Calculated properties

In the lab, Cs2NaLaCl6 (Fm-3m) shows a formation enthalpy of -2391 kJ/mol (ideal cryolite (elpasolite), cubic, single crystal, 298 K, solution calorimetry with thermochemical cycle).
Task: estimate the r2SCAN0 result for elpasolite Cs2NaLaCl6 (space group Fm-3m).
Answer: formation energy -2.52 eV per atom

Task: estimate the r2SCAN result for Ta$_3$B$_4$C (space group R-3m).
Answer: formation energy -0.68 eV per atom

Task: estimate the r2SCAN result for ScLu$_3$O$_6$ (space group R3).
Answer: formation energy -3.81 eV per atom

Q: What does PBE give for LiIrSi (space group P4/nmm)?
A: The formation energy is -0.60 eV per atom.

Q: What does r2SCAN give for LiCoC$_2$N$_4$ (space group Pnnm)?
A: The formation energy is -0.16 eV per atom.

Task: estimate the r2SCAN+U result for VRbI$_3$ (space group P6$_3$/mmc).
Answer: formation energy -1.15 eV per atom

Task: estimate the r2SCAN+U result for NiHgRb$_2$F$_6$ (space group Fm-3m).
Answer: formation energy -2.42 eV per atom

Q: What does r2SCAN give for He$_2$NiMoF$_6$ (space group Fm-3m)?
A: The formation energy is -2.00 eV per atom.

Q: What does r2SCAN give for L-antimony(III) oxide fluoride?
A: The formation energy is -1.88 eV per atom.

Task: estimate the r2SCAN+rVV10 result for Ta5VSe3 (space group Pmmn) (no spin).
Answer: formation energy -0.52 eV per atom

Q: What does r2SCAN give for Fe$_2$SrO$_4$ (space group Ama2)?
A: The formation energy is -2.14 eV per atom.

Q: What does r2SCAN+U give for TiCoPb$_2$O$_6$ (space group I4mm)?
A: The formation energy is -1.76 eV per atom.